DFT results

When CaF2-type NiSi2 is calculated with GFN1-xTB (tight binding) (remark: without LO-TO splitting), the top optical phonon is 185 cm⁻¹. When GaScGeSiO7 (P1) (-2% equibiaxial strain in (001)) is calculated with r2SCAN (remark: without LO-TO splitting), the top optical phonon is 1071 cm⁻¹. When cubic Laves phase Al2Sc (+4.5% equibiaxial strain in (001)) is calculated with r2SCAN (remark: without LO-TO splitting), the top optical phonon is 423 cm⁻¹. We ran LDA on an isolated sheet of GeSSe (strained -1.5% along both in-plane axes) (remark: without LO-TO splitting) and found that its top optical phonon is 368 cm⁻¹. We ran PBE on YSc4N5 (I4/mmm) (remark: without LO-TO splitting) and found that its top optical phonon is 617 cm⁻¹. When alpha-Zr (P63/mmc) is calculated with EAM (force field) (remark: without LO-TO splitting), the top optical phonon is 200 cm⁻¹. We ran PBEsol on NbC (Fm-3m) (on the lattice of ZrC) (remark: without LO-TO splitting) and found that its top optical phonon is 384 cm⁻¹. Measurements on unstrained NbC (Fm-3m) find a zone-centre TO phonon of 17 THz (zone-centre optical mode, TO and LO not distinguished). We ran PET-OMat-S (machine-learned potential) on NiLi2O2 (Immm) (remark: without LO-TO splitting) and found that its top optical phonon is 616 cm⁻¹. We ran PET-OMat-S (machine-learned potential) on In2CuP (Cmcm) (remark: without LO-TO splitting) and found that its top optical phonon is 367 cm⁻¹. We ran PBEsol on zinc-blende SiGe (F-43m) (at 2 GPa) (remark: without LO-TO splitting) and found that its top optical phonon is 419 cm⁻¹. In the lab, Si0.5Ge0.5 (diamond-type random alloy, Fd-3m) shows a highest zone-centre phonon of 490 cm⁻¹ (film, 300 K, Raman scattering). When 3R-MoS2 (R3m) (at 1 GPa) is calculated with PBE+D3(BJ) (remark: without LO-TO splitting), the top optical phonon is 465 cm⁻¹. Measurements on MoS2 (P63/mmc) at ambient pressure find a highest zone-centre phonon of 470 cm⁻¹ (300 K, infrared reflectivity). We ran PBEsol on Sn2SSe (P4/mmm) (on the lattice of Cd2SSe) (remark: without LO-TO splitting) and found that its top optical phonon is 196 cm⁻¹. When TiZrN2 (P-6m2) (-1.5% equibiaxial strain in (0001)) is calculated with PBEsol (remark: without LO-TO splitting), the top optical phonon is 685 cm⁻¹. When PbSiN2 (R3m) is calculated with PET-MAD-S 1.6+D3(BJ) (machine-learned potential) (remark: without LO-TO splitting), the top optical phonon is 947 cm⁻¹. When C7Sn (P3m1) is calculated with GFN1-xTB (tight binding) (remark: without LO-TO splitting), the top optical phonon is 1226 cm⁻¹. When zinc-blende ZnS (F-43m) is calculated with PBE+D3(BJ) (remark: without LO-TO splitting), the top optical phonon is 282 cm⁻¹. In the lab, it shows a highest zone-centre phonon of 277.5 cm⁻¹ (16 K, Raman scattering).